Computed values

We ran r²SCAN on $\mathrm{Pb_{Sc}}$ (site 3 of 4) in Al$_2$GaSc$_4$N$_7$ (space group #8) (1 in 12) and found that its unit-cell edge length a is 13.48 Å, its cell parameter along the b axis is 3.079 Å, its unit-cell parameter c is 7.597 Å, its avg. dopant–NN distance (6 neighbors) is 2.262 Å and its volume change per atom is 1.239 %.

When ZrTiMoO6 (space group P1) is calculated with PBEsol, the unit-cell edge length a is 3.222 Å, the cell parameter along the b axis is 4.000 Å, the unit-cell parameter c is 7.734 Å, the D$_{calc}$ is 5.837 g/cm3, the average nearest-neighbor distance is 2.001 Å and the average nearest-neighbor distance around Ti (CN = 7) is 2.075 Å.

We ran r²SCAN on a vanadium atom occupying an Ag lattice site in chalcopyrite InAgS$_2$ (10% V) and found that its unit-cell edge length a is 5.908 Å, its unit-cell parameter c is 11.27 Å, its avg. dopant–NN distance (4 neighbors) is 2.426 Å and its volume change per atom is -0.146 %.

We ran r²SCAN on $\mathrm{Pt_{Ni}}$ (site 3 of 4) in FeNi (space group #160) (25% Pt) and found that its unit-cell edge length a is 2.597 Å, its unit-cell parameter c is 49.66 Å, its avg. dopant–NN distance (12 neighbors) is 2.638 Å and its volume change per atom is 7.604 %.

When V$_5$S$_8$ (space group #12) is calculated with PBEsol, the unit-cell edge length a is 11.11 Å, the cell parameter along the b axis is 6.515 Å and the unit-cell parameter c is 7.739 Å. As measured, it has b = 6.65 Å (powder X-ray diffraction, on the paper's own axes).

When ZnTi$_3$CN (space group #164) is calculated with r²SCAN, the unit-cell edge length a is 3.049 Å and the unit-cell parameter c is 18.19 Å.

When $\mathrm{Al_{Si}}$ (next to 2 Ge and 2 Si) in Sn$_2$Ge$_7$Si$_3$ (space group #8) (11.1% Al) is calculated with r²SCAN, the unit-cell edge length a is 15.21 Å, the cell parameter along the b axis is 4.048 Å, the unit-cell parameter c is 9.738 Å, the avg. dopant–NN distance (4 neighbors) is 2.504 Å and the volume change per atom is 0.413 %.

When $\mathrm{S_{O}}$ (site 4 of 4) in BaH$_2$O$_7$Br$_2$ (space group #15) (1 in 14) is calculated with r²SCAN, the unit-cell edge length a is 13.34 Å, the unit-cell parameter c is 9.566 Å, the ⟨d$_{NN}$⟩ at the dopant site is 2.141 Å and the volume change per atom is 5.980 %.

We ran r²SCAN on Cu$_5$Ni$_7$ (space group #25) and found that its unit-cell edge length a is 2.481 Å, its cell parameter along the b axis is 7.472 Å and its unit-cell parameter c is 7.029 Å.

When $\mathrm{Fe_{Si}}$ in Bi$_2$Si$_3$O$_9$ (space group #176) (1 in 6) is calculated with r²SCAN, the unit-cell edge length a is 6.913 Å, the unit-cell parameter c is 9.505 Å, the avg. dopant–NN distance (4 neighbors) is 1.776 Å and the volume change per atom is 1.629 %.

When AuNa$_5$Cl$_4$ (space group #12) is calculated with HSE06, the unit-cell edge length a is 13.55 Å, the cell parameter along the b axis is 4.005 Å, the unit-cell parameter c is 10.03 Å, the D$_{calc}$ is 3.183 g/cm3, the average nearest-neighbor distance is 2.804 Å and the cell angle beta (conventional cell) is 119.6 deg.

We ran r²SCAN on Ge substituting for As (next to 4 In) in In3GaPAs3 (space group P1) (1 in 12) and found that its unit-cell edge length a is 4.187 Å, its cell parameter along the b axis is 7.308 Å, its unit-cell parameter c is 7.284 Å, its avg. dopant–NN distance (4 neighbors) is 2.576 Å and its volume change per atom is 0.064 %.

When $\mathrm{Ta_{Zr}}$ (site 3 of 4) in Zr$_4$HfC$_2$N$_3$ (space group #107) (1 in 20) is calculated with r²SCAN, the unit-cell edge length a is 3.259 Å, the unit-cell parameter c is 23.11 Å, the avg. dopant–NN distance (6 neighbors) is 2.263 Å and the volume change per atom is -0.711 %.

We ran r²SCAN on $\mathrm{Cl_{Se}}$ in AlAgSSe (space group #24) (1 in 8) and found that its unit-cell edge length a is 5.835 Å, its cell parameter along the b axis is 6.016 Å, its unit-cell parameter c is 10.55 Å, its avg. dopant–NN distance (4 neighbors) is 2.986 Å and its volume change per atom is 1.403 %.

We ran r²SCAN on $\mathrm{N_{C}}$ (site 4 of 8) in TiSi$_7$C$_8$ (space group #156) (12.5% N) and found that its unit-cell edge length a is 3.093 Å, its unit-cell parameter c is 20.39 Å, its avg. dopant–NN distance (4 neighbors) is 1.885 Å and its volume change per atom is -0.963 %.

When Fe5Ir (space group P4/mmm) is calculated with r²SCAN, the unit-cell edge length a is 2.913 Å, the unit-cell parameter c is 8.736 Å, the D$_{calc}$ is 10.56 g/cm3, the average nearest-neighbor distance is 2.509 Å and the smallest interatomic separation is 2.492 Å.

When V substituting for Sn in BeAg2SnS4 (space group I-4) (1 in 4) is calculated with r²SCAN, the unit-cell edge length a is 5.694 Å, the unit-cell parameter c is 10.25 Å, the avg. dopant–NN distance (4 neighbors) is 2.238 Å and the volume change per atom is -2.054 %.

We ran r²SCAN on Zr substituting for In (next to 2 S and 2 Se) in AgIn5S4Se4 (space group P-42m) (1 in 10) and found that its unit-cell edge length a is 5.796 Å, its unit-cell parameter c is 11.61 Å, its avg. dopant–NN distance (4 neighbors) is 2.501 Å and its volume change per atom is 1.043 %.

We ran r²SCAN on $\mathrm{Si_{C}}$ in TlBC$_4$N$_4$ (space group #15) (1 in 16) and found that its unit-cell edge length a is 9.973 Å, its cell parameter along the b axis is 14.57 Å, its unit-cell parameter c is 7.145 Å, its ⟨d$_{NN}$⟩ at the dopant site is 1.585 Å and its volume change per atom is 3.010 %.

We ran r²SCAN on TaHf$_3$N$_4$ (space group #25) and found that its unit-cell edge length a is 3.093 Å, its cell parameter along the b axis is 5.457 Å and its unit-cell parameter c is 5.365 Å.

We ran r²SCAN on $\mathrm{Na_{Zr}}$ in WC-type ZrTe (2.78% Na) and found that its unit-cell edge length a is 3.815 Å, its unit-cell parameter c is 3.870 Å, its avg. dopant–NN distance (6 neighbors) is 2.968 Å and its volume change per atom is 0.539 %.

We ran r²SCAN on $\mathrm{Cu_{V}}$ in α-V$_2$O$_5$ (space group #59) (1 in 8) and found that its unit-cell edge length a is 3.545 Å, its cell parameter along the b axis is 11.45 Å, its unit-cell parameter c is 4.417 Å, its avg. dopant–NN distance (5 neighbors) is 1.860 Å and its volume change per atom is 0.563 %.

We ran PBEsol on a (10$\bar{1}$0) slab of Sn$_4$AuCo (about 8 Å thick ({211} on the underlying cubic axes)) and found that its unit-cell edge length a is 4.466 Å, its cell parameter along the b axis is 22.70 Å, its average nearest-neighbor distance is 2.608 Å and its thickness d from the bottommost to the topmost atom is 6.792 Å.

We ran PBEsol on a vanadium atom occupying an Au lattice site (next to 9 Au and 3 Sn) in ζ′-SnAu$_5$ (1 in 20) and found that its unit-cell edge length a is 5.084 Å, its unit-cell parameter c is 14.30 Å, its avg. dopant–NN distance (12 neighbors) is 2.894 Å and its volume change per atom is -0.528 %.